Within PBEsol0, Br2ClCsPb in P4/mmm, no. 123 ((100) biaxial strain, ε = +0.8%) is found to have a calculated bandgap of 3.22 eV. In the lab, unstrained Br2ClCsPb (alloy, Pnma) shows a band gap of 2.59 eV.
NaO in P-62m (-2.4% biaxial strain in the (11-20) plane, other dimensions held) was studied in mBJ, where its calculated bandgap equals 5.22 eV.
Ir2Sr in Fd-3m, no. 227 was studied in PW91+SOC, where its calculated bandgap equals 0.00 eV. In the lab, Ir2Sr (Fd-3m) shows a band gap of 0 eV (a metal, no gap).
W4S7Se in P3m1 (-3% uniaxial strain along [11-20], other dimensions held) was studied in HSE06@PBE, where its calculated bandgap equals 1.34 eV.
Within DFT (PBE), B2CSiZn in Pmn21, no. 31 (under 3 GPa) is found to have a calculated bandgap of 0.00 eV.
Fe2SbTe in P-6m2, no. 187 (-0.8% uniaxial strain parallel to [0001]) was studied in HSE06 hybrid DFT, where its calculated bandgap equals 0.00 eV.
Within DFT (PBEsol), zinc-blende GaN in F-43m, no. 216 (+1.6% uniaxial strain parallel to [001]) is found to have a calculated bandgap of 1.43 eV. When unstrained GaN (zincblende, F-43m) is measured, the band gap is 3.3 eV (0 K, direct).
Within GW (G0W0@PBE), alpha-NaAlO2 in R-3m is found to have a calculated bandgap of 7.33 eV.
Within DFT (PBE), β-In2Se3 in R-3m is found to have a calculated bandgap of 0.00 eV. Experiment gives it a band gap of 1.31 eV (β).
Within HSE06@PBE, InAl3N4 in Cm (+1% uniaxial strain along [001]) is found to have a calculated bandgap of 3.43 eV.
Within r2SCAN meta-GGA, ordered Ba0.5Ca0.5HfO3 in P4mm, no. 99 (ordered P4mm structure with 33% unlike-atom pairs) is found to have a calculated bandgap of 4.05 eV.
Within optB88-vdW, ordered Bi2S1.5Te1.5 in R3m, no. 160 ((001) biaxial strain, ε = +3%) is found to have a calculated bandgap of 0.21 eV. In experiments on unstrained Bi2S1.5Te1.5 (alloy, R-3m), the band gap is 0.2 eV (ARPES at 10-80 K).
BrINi in R3m, no. 160 was studied in PBE+D3(BJ), where its calculated bandgap equals 0.29 eV.
Within PW91, cubic KNbO3 (using the AgNbO3 cell parameters) is found to have a calculated bandgap of 1.64 eV.
Within PBE+D4, Ga6P2AsSb3 in Pmm2 is found to have a calculated bandgap of 0.15 eV.
Within mBJ, cubic BaO3Ti is found to have a calculated bandgap of 2.73 eV. In experiments on it, the band gap is 3.41 eV (thermal gap from high-temperature equilibrium conductivity (above 600 C), conductivity minimum vs PO2).
La2O7Zr2 in Fd-3m, no. 227 was studied in r²SCAN0, where its calculated bandgap equals 6.71 eV.
GeH8Pb in Amm2, no. 38 was studied in DFT (PBE) (remark: doubtful: it relaxed to a cell whose proportions differ from the given one's by over 8%), where its calculated bandgap equals 0.00 eV.
cubic LaAlO3 in Pm-3m (+3% biaxial strain in the (110) plane, other dimensions held) was studied in GW (G0W0@PBEsol), where its calculated bandgap equals 4.60 eV. As measured, unstrained LaAlO3 (amorphous) has a band gap of 5.6 eV.
Cd2Hg3MgSe6 in P3m1, no. 156 (+3% uniaxial strain parallel to [1-100]) was studied in HSE06 hybrid DFT (remark: doubtful: the step to a band edge, which was taken from another method's bands, may not hold here), where its calculated bandgap equals 0.43 eV.
C2GeMo in P3m1, no. 156 (+4.5% uniaxial strain parallel to [0001]) was studied in r2SCAN meta-GGA, where its calculated bandgap equals 0.00 eV.
monoclinic HNaO was studied in GW (G0W0@PBE), where its calculated bandgap equals 5.87 eV.
Within DFT-LDA, a 2D slab of ordered W0.5Mo0.5O3 is found to have a calculated bandgap of 1.20 eV.
ordered PbS0.5Te0.5 in R-3m, no. 166 was studied in LAK, where its calculated bandgap equals 1.04 eV.
Within DFT (PBEsol), ordered CuIn0.5Al0.5O2 in P-6m2, no. 187 (under 4 GPa) is found to have a calculated bandgap of 0.54 eV.
Al4Ni3Pt in R3, no. 146 (-0.5% uniaxial strain parallel to [0001]) was studied in AM05, where its calculated bandgap equals 0.00 eV.
Within DFT-LDA, CuPt-ordered InGaAs2 in R3m (-0.5% biaxial strain in the (0001) plane) is found to have a calculated bandgap of 0.00 eV. As measured, Ga0.5In0.5As (alloy, F-43m) has a band gap of 0.72 eV (polycrystal, 300 K, direct, n = 5e16 to 2.5e18 cm-3, photoconductivity).
Within GW (G0W0@PBE), GeTiO3 in Amm2 is found to have a calculated bandgap of 3.72 eV.
Within DFT-LDA, CuCo2Ni in P4/mmm is found to have a calculated bandgap of 0.00 eV.
Within LAK, Zn2VAsO7 in C2/m is found to have a calculated bandgap of 2.89 eV.
Within DFT (PBE), ordered Zr0.75Ti0.25N in P4/mmm, no. 123 ((001) biaxial strain, ε_∥ = +1.5%, ε_⊥ = 0) is found to have a calculated bandgap of 0.00 eV.
Within r2SCAN meta-GGA, AgAsCa in P63/mmc, no. 194 (remark: doubtful: the gap is so narrow that the bands may be crossed or inverted) is found to have a calculated bandgap of 0.07 eV.